Calculated properties

| formula | space group | system | theory | remark | result | experiment |
|---|---|---|---|---|---|---|
| MgYIr₂Ga₂ | No. 164 | - | HSE06 | - | average volume per atom 17.5 Å³/atom | - |
| Ba2SrCaC4O12 | Pm | - | r²SCAN+rVV10 | doubtful | directional harmonic mean hole mass ⟨1/mh*⟩⁻¹ 2.654 mₑ | - |
| bcc Ta | - | - | PBEsol | - | bulk resistivity at room temperature 12.6 μΩ-cm | resistivity 12.6 μΩ cm (273 K) |
| Zr₂VW | No. 166 | - | PBEsol | - | bulk modulus B0 143 GPa | - |
| Gd₂Si₂O₇ | No. 12 | +0.75% (100) biaxial strain | mTASK | - | max. atomic spin moment ms 6.773 μ_B | - |
| Ir₂In₂B | No. 71 | - | PET-MAD-S 1.6 (machine-learned potential) | without LO-TO splitting | top zone-centre optical mode 619 cm⁻¹ | - |
| Al₇As₂Sb₅ | No. 160 | - | PET-OMAD-S+D3(BJ) (machine-learned potential) | - | average volume per atom 26.4 Å³/atom | - |
| Zn₄SSeTe₂ | No. 121 | - | HSE06 | - | computed energy gap 1.91 eV | - |
| ZrTa7 | P4/mmm | - | HSE06 | without LO-TO splitting | top zone-centre optical mode 189 cm⁻¹ | - |
| Mo₂IrSi₃ | No. 123 | +3% biaxial (110) strain at constant perpendicular cell length | PBEsol | - | computed energy gap 0.00 eV | - |
| WSi | P4/nmm | +1% uniaxial strain along [100] | PBEsol | - | average volume per atom 14.0 Å³/atom | - |
| CoSnCl₄F₂ | No. 2 | - | SevenNet-0 (machine-learned potential) | - | average volume per atom 23.0 Å³/atom | - |
| SrZrPd2 | P4/mmm | -1% biaxial strain in the (001) plane | PBEsol+SOC | - | DOS within ~0.2 eV of EF 0.672 states/eV per atom; mean Fermi velocity ⟨vF⟩ 3.944 10⁵ m/s | - |
| In₅AlP₄As₂ | No. 156 | +1.6% (0001) biaxial strain | GW (G0W0 from HSE06) | - | computed Eg (direct) 1.343 eV | - |
| Ca3BN3 | P4/mmm | - | PET-MAD-S 1.6 (machine-learned potential) | - | min. optical phonon freq. at Γ (imag. as negative) 117.2 cm⁻¹ | - |
| Ga₃Al₃P₅As | No. 156 | - | HSE06 | - | computed Eg (direct) 2.320 eV | - |
| Sb₃AlPAs₃ | No. 160 | - | PBEsol | doubtful | cell parameter along the c axis 52.91 Å | - |
| Ti₂NbBi | No. 123 | - | LAK | - | DOS within ~0.2 eV of EF 0.836 states/eV per atom; mean Fermi velocity ⟨vF⟩ 3.165 10⁵ m/s | - |
| Bi2AsPSe8 | P1 | - | rVV10 | - | min. optical phonon freq. at Γ (imag. as negative) 32.97 cm⁻¹ | - |
| HfSeTe | No. 186 | - | rVV10 | - | DOS within ~0.2 eV of EF 0.201 states/eV per atom | - |
| double perovskite LiLa₂NbO₆ | - | [001], [010] shear strain component = +3% | r²SCANh | - | computed energy gap 4.88 eV | - |
| AuCu₄Sn | No. 216 | - | HSE06 | - | computed energy gap 0.00 eV | - |
| Y2CuTe | R3m | on the lattice of Y2PdTe | r²SCAN | - | DOS within ~0.2 eV of EF 0.757 states/eV per atom; mean Fermi velocity ⟨vF⟩ 2.942 10⁵ m/s; Drude plasma energy ħω_p averaged over directions 3.000 eV; intraband plasma energy for polarisation parallel to the basal plane 2.841 eV; c-axis Drude plasma frequency 3.295 eV; ⟨ρλ⟩ (orientational average) 19.49 10⁻¹⁶ Ω m² | - |
| Li₂BaSiO₄ | No. 121 | - | PBEsol | - | static dielectric constant ε0 10.5 | - |